Calculated properties

[rVV10] CrTeBr [C2/m]: V/N = 27 Å^3/atom
[BLYP] Ti3WCu2 [P4/mmm]: V/N = 16 Å^3/atom
[DFT (LDA)] K2ZrTaC6 [Fm-3m]: V/N = 16 Å^3/atom
[DFT (PBEsol)] Ni3Al5 [Cmmm]: V/N = 13 Å^3/atom
[DFT (PBEsol)] Y5Mo2S12 [C2/m]: V/N = 22 Å^3/atom
[DFT (PBEsol)] Mn3Ag11 [C2/m]: V/N = 16 Å^3/atom
[MACE-MPA-0 (machine-learned potential)] Pd7Co [I4/mmm] (remark: not the ground state): V/N = 15 Å^3/atom
[MS0] Cs2GeBr4 [I4/mmm]: V/N = 40 Å^3/atom
[DFT (PBEsol)] Ta2WSi2C5 [P3m1]: V/N = 12 Å^3/atom
[PET-OMat-S (machine-learned potential)] Cd2InVAs4 [I-4], (001) in-plane biaxial strain of +1.5%: V/N = 28 Å^3/atom
[DFT (PBEsol)] BaFeCoP2O8 [R3]: V/N = 12 Å^3/atom
[DFT (PBEsol)] AlTaNi2 [P4/mmm]: V/N = 13 Å^3/atom
[DFT (LDA)] HfMnIrSn [F-43m]: V/N = 15 Å^3/atom
[DFT (r2SCAN)] Co4Ni5In [P4/mmm]: V/N = 12 Å^3/atom
[MACE-MPA-0 (machine-learned potential)] ZrTi2MoZn2 [Cmmm], -3% uniaxial strain along [001]: V/N = 17 Å^3/atom
[r2SCAN+D3(BJ)] CH4N2S [P21/c]: V/N = 11 Å^3/atom; vs expt.: volume 11.88 Å³/atom (diffraction)
[hybrid DFT (HSE06)] V2MoO6 [P-31m]: V/N = 10 Å^3/atom
[PET-OMat-S (machine-learned potential)] Au2Ni2In2BiSb [Pm]: V/N = 21 Å^3/atom
[r2SCAN-L] Ag2HgSiSSe3 [Cm]: V/N = 25 Å^3/atom
[r2SCAN-L] Pb3CdSe4 [P4/mmm], (100) in-plane biaxial strain of -1%: V/N = 28 Å^3/atom
[hybrid DFT (HSE06)] Ba2AlAgO4 [P4/mmm]: V/N = 16 Å^3/atom
[SevenNet-0 (machine-learned potential)] ZrNbCN [Pmma], (001) in-plane biaxial strain of -0.5%: V/N = 12 Å^3/atom
[DFT (PBEsol)] rock-salt cadmium oxide: V/N = 13 Å^3/atom; vs expt.: volume 12.94 Å³/atom (diffraction)
[MACE-MPA-0 (machine-learned potential)] LiBa2CuO4 [P4/mmm]: V/N = 16 Å^3/atom